Simulation summary

[r2SCAN] Nb2Mo3 [No. 123]: lattice constant a = 3.204 Å, length of lattice vector c = 16.06 Å, crystal density = 9.541 g/cm³, mean NN distance = 2.768 Å, minimum distance between any two atoms = 2.744 Å
[PBEsol] Mn2SnF6 [P-31m]: lattice constant a = 5.535 Å, length of lattice vector c = 5.044 Å, crystal density = 4.250 g/cm³, mean NN distance = 2.143 Å, average nearest-neighbor distance around Mn (CN = 6) = 2.109 Å
[r2SCAN] BeCdGe2As4 [No. 82], substitutional Al on the Cd site, substituted fraction x = 1/5: lattice constant a = 5.653 Å, length of lattice vector c = 11.21 Å, average of the 4 shortest interatomic distances from the doping site = 2.469 Å, relative change in volume per atom = -0.195 %
[r2SCAN] ordered In0.75Ga0.25As [No. 25]: lattice constant a = 4.234 Å, b-axis length = 8.483 Å, length of lattice vector c = 6.006 Å
[r2SCAN] MgHfPtPd [F-43m]: lattice constant a = 6.472 Å, crystal density = 12.36 g/cm³, mean NN distance = 2.802 Å, minimum distance between any two atoms = 2.802 Å
[r²SCAN+D3(BJ)] HfTiSnS6 [No. 156]: lattice constant a = 3.577 Å, length of lattice vector c = 17.51 Å
[r2SCAN] BaNi2Si [No. 59]: lattice constant a = 4.029 Å, b-axis length = 6.495 Å, length of lattice vector c = 6.041 Å, crystal density = 5.941 g/cm³, mean NN distance = 2.528 Å, minimum distance between any two atoms = 2.338 Å; vs experimental value: a = 4.068, b = 6.58, c = 5.976 Å (X-ray diffraction, on the paper's own axes)
[r2SCAN] Sc3Pt2Ga3 [No. 189]: lattice constant a = 7.072 Å, length of lattice vector c = 3.363 Å, crystal density = 8.369 g/cm³, mean NN distance = 2.749 Å, minimum distance between any two atoms = 2.724 Å